First-principles data

crystal  symmetry  expt.  theory  remark  formation energy [eV per atom]
WRu₂  P1̄  -  MACE-MPA-0 (machine-learned potential)  doubtful  0.1
Na₂MgZrS₄  P2/m  -  PBEsol  -  -1.5
CaScB₄  P6/mmm  -  BEEF-vdW  -  -0.5
TaV₂Si₆  C222  -  HSE06  -  -0.5
CsZnTlCl₄  I4mm  -  LDA  -  -1.6
LuPO₄  P4/nbm  LuPO4 (I41/amd): formation enthalpy = -1956 kJ/mol (powder, 298.15 K, oxide-melt solution calorimetry)  mBEEF  -  -3.1
InAsO4  Cmcm  InAsO4 (phase not stated): formation enthalpy = -233.8 kcal/mol (298 K)  PBEsol  -  -1.4
InBAl3N5  R3m  -  r2SCAN  -  -0.9
Y₃Cu₂Ag  P4/mmm  -  r2SCAN  -  -0.3
W₃Mo₃Al₂  R32  -  PBEsol  -  -0.2
La₂CuGeAl₆  P4mm  -  PBEsol  -  -0.4
LaLuCN₂O₂  P3m1  -  PBEsol  -  -2.2